Calculations on NiHfSi in F-43m with PBE yield an a-axis length of 5.783 Å, a density of 9.110 g/cm^3, an average nearest-neighbour interatomic distance of 2.504 Å, a shortest bond length from Ni to its first coordination sphere of 2.504 Å and a first-shell Ni bond distance (max.) of 2.504 Å. Calculations on GaIn2P3 in Imm2 with PBEsol yield an a-axis length of 4.044 Å, a length of lattice vector b of 12.15 Å, a unit cell dimension c of 5.741 Å, a density of 4.619 g/cm^3 and an average nearest-neighbour interatomic distance of 2.420 Å. Calculations on ZnYPO in R-3m with PBEsol yield an a-axis length of 3.848 Å, a unit cell dimension c of 29.99 Å, a density of 5.213 g/cm^3, an average nearest-neighbour interatomic distance of 2.295 Å, a shortest bond length from Y to its first coordination sphere of 2.237 Å and a first-shell Y bond distance (max.) of 2.290 Å. Experimentally, it has a = 3.883 Å. With r²SCAN, we obtain for Mo5W2N7 in P-6m2 an a-axis length of 2.865 Å, a unit cell dimension c of 20.03 Å, a density of 11.03 g/cm^3, an average nearest-neighbour interatomic distance of 2.173 Å, a shortest bond length from N to its first coordination sphere of 2.154 Å and a first-shell N bond distance (max.) of 2.230 Å. With PBEsol, we obtain for Ni3Co3Fe2 in Fmmm (-3% uniaxial strain along [010]) an a-axis length of 7.032 Å, a length of lattice vector b of 6.765 Å, a unit cell dimension c of 7.078 Å, a density of 9.163 g/cm^3, an average nearest-neighbour interatomic distance of 2.440 Å and a shortest bond length from Fe to its first coordination sphere of 2.440 Å. With PBEsol, we obtain for Ta2O5 in Pmmn an a-axis length of 3.845 Å, a length of lattice vector b of 13.02 Å, a unit cell dimension c of 3.867 Å, a density of 7.584 g/cm^3, an average nearest-neighbour interatomic distance of 1.931 Å and a shortest bond length from O to its first coordination sphere of 1.903 Å. In the lab, Ta2O5 (α, tetragonal) shows a density of 8.53 g/cm³ (X-ray). Calculations on HfTi3Si4 in Pmmm (at 5 GPa) with r²SCAN yield an a-axis length of 3.665 Å, a length of lattice vector b of 3.812 Å, a unit cell dimension c of 8.374 Å, a density of 6.166 g/cm^3, an average nearest-neighbour interatomic distance of 2.644 Å and a shortest bond length from Hf to its first coordination sphere of 2.644 Å. With PBEsol, we obtain for V2Ti3CN4 in R3m (at 9 GPa) an a-axis length of 2.919 Å, a unit cell dimension c of 35.75 Å, a density of 5.919 g/cm^3, an average nearest-neighbour interatomic distance of 2.053 Å, a shortest bond length from N to its first coordination sphere of 2.034 Å and a first-shell N bond distance (max.) of 2.092 Å. Calculations on BaSrZr2O6 in Pmm2 (-1.5% uniaxial strain along [001]) with PBEsol yield an a-axis length of 4.165 Å, a length of lattice vector b of 8.325 Å, a unit cell dimension c of 4.110 Å, a density of 5.865 g/cm^3, an average nearest-neighbour interatomic distance of 2.213 Å and a shortest bond length from O to its first coordination sphere of 2.033 Å. With PBE, we obtain for SnGe2SiO8 in Pmmm (-2% uniaxial strain along [010]) an a-axis length of 2.971 Å, a length of lattice vector b of 6.212 Å, a unit cell dimension c of 6.438 Å, a density of 5.871 g/cm^3, an average nearest-neighbour interatomic distance of 1.872 Å and a shortest bond length from Si to its first coordination sphere of 1.744 Å. Calculations on Zn3Mg2O5 in R3m with PBE yield an a-axis length of 3.271 Å, a unit cell dimension c of 39.83 Å, a density of 4.383 g/cm^3 and an average nearest-neighbour interatomic distance of 1.994 Å. With PBEsol, we obtain for AlInYN3 in P2_1 an a-axis length of 6.048 Å, a length of lattice vector b of 5.330 Å, a unit cell dimension c of 6.057 Å, a density of 5.340 g/cm^3, an average nearest-neighbour interatomic distance of 1.997 Å and a lattice angle β of the conventional cell of 119.7 degrees. Calculations on SnCo2Si in Imm2 (-1% biaxial strain in the (100) plane) with PBE yield an a-axis length of 5.127 Å, a length of lattice vector b of 7.890 Å, a unit cell dimension c of 8.716 Å, a density of 7.479 g/cm^3, an average nearest-neighbour interatomic distance of 2.401 Å and a shortest bond length from Sn to its first coordination sphere of 2.495 Å. Calculations on Al3NPSb in Cm (+0.5% uniaxial strain along [100]) with r²SCAN yield an a-axis length of 12.64 Å, a length of lattice vector b of 3.695 Å, a unit cell dimension c of 5.264 Å, a density of 3.686 g/cm^3, an average nearest-neighbour interatomic distance of 2.120 Å and a shortest bond length from P to its first coordination sphere of 2.350 Å. Calculations on Gd2Si2O7 in C2/m with PBE+U yield an a-axis length of 7.023 Å, a length of lattice vector b of 9.214 Å, a unit cell dimension c of 4.802 Å and a lattice angle β of the conventional cell of 101.6 degrees. With PBE, we obtain for Al3Fe3S4O4 in R3m an a-axis length of 6.241 Å, a unit cell dimension c of 16.71 Å, a density of 3.895 g/cm^3 and an average nearest-neighbour interatomic distance of 2.047 Å. Calculations on ZrSi3O8 in R3m (at 2 GPa) with PBE yield an a-axis length of 5.431 Å, a unit cell dimension c of 28.01 Å, a density of 2.113 g/cm^3, an average nearest-neighbour interatomic distance of 1.640 Å, a shortest bond length from Si to its first coordination sphere of 1.601 Å and a first-shell Si bond distance (max.) of 1.645 Å. Calculations on GaIn3SbAs3 in Pm (-0.75% biaxial strain in the (001) plane) with PBE yield an a-axis length of 7.130 Å, a length of lattice vector b of 4.330 Å, a unit cell dimension c of 7.632 Å, a density of 5.362 g/cm^3, an average nearest-neighbour interatomic distance of 2.618 Å and a shortest bond length from As to its first coordination sphere of 2.524 Å. With PBEsol, we obtain for TiO2 in P3121 (+0.8% uniaxial strain along [1-100]) an a-axis length of 5.743 Å, a unit cell dimension c of 6.249 Å, a density of 2.240 g/cm^3, an average nearest-neighbour interatomic distance of 1.809 Å, a shortest bond length from O to its first coordination sphere of 1.808 Å and a first-shell O bond distance (max.) of 1.810 Å. Measurements on unstrained TiO2 (rutile, P42/mnm) find a density of 4.3 g/cm³ (298 K). With r²SCAN, we obtain for NbW2Mo in Pm (at 4 GPa) an a-axis length of 2.750 Å, a length of lattice vector b of 4.491 Å, a unit cell dimension c of 5.284 Å, a density of 14.38 g/cm^3, an average nearest-neighbour interatomic distance of 2.745 Å and a shortest bond length from Mo to its first coordination sphere of 2.743 Å. Calculations on MoV3O6 in R3 (+2.4% uniaxial strain along [0001]) with PBE (remark: doubtful) yield an a-axis length of 4.804 Å, a unit cell dimension c of 15.21 Å, a density of 5.651 g/cm^3, an average nearest-neighbour interatomic distance of 1.981 Å, a shortest bond length from Mo to its first coordination sphere of 2.064 Å and a first-shell Mo bond distance (max.) of 2.115 Å. Calculations on Ba4PbTi5O15 in P4/mmm (-1% uniaxial strain along [110]) with r²SCAN yield an a-axis length of 3.970 Å, a unit cell dimension c of 19.98 Å, a density of 6.515 g/cm^3, an average nearest-neighbour interatomic distance of 2.146 Å, a shortest bond length from Ti to its first coordination sphere of 1.954 Å and a first-shell Ti bond distance (max.) of 2.012 Å. Calculations on GaInO3 in R-3 (+2% biaxial strain in the (0001) plane) with PBE yield an a-axis length of 5.404 Å, a unit cell dimension c of 14.07 Å, a density of 6.510 g/cm^3, an average nearest-neighbour interatomic distance of 2.032 Å, a shortest bond length from O to its first coordination sphere of 2.002 Å and a first-shell O bond distance (max.) of 2.317 Å. Calculations on Ni2PdNaSb2 in Cmmm with PBE yield an a-axis length of 5.508 Å, a length of lattice vector b of 10.30 Å and a unit cell dimension c of 4.053 Å.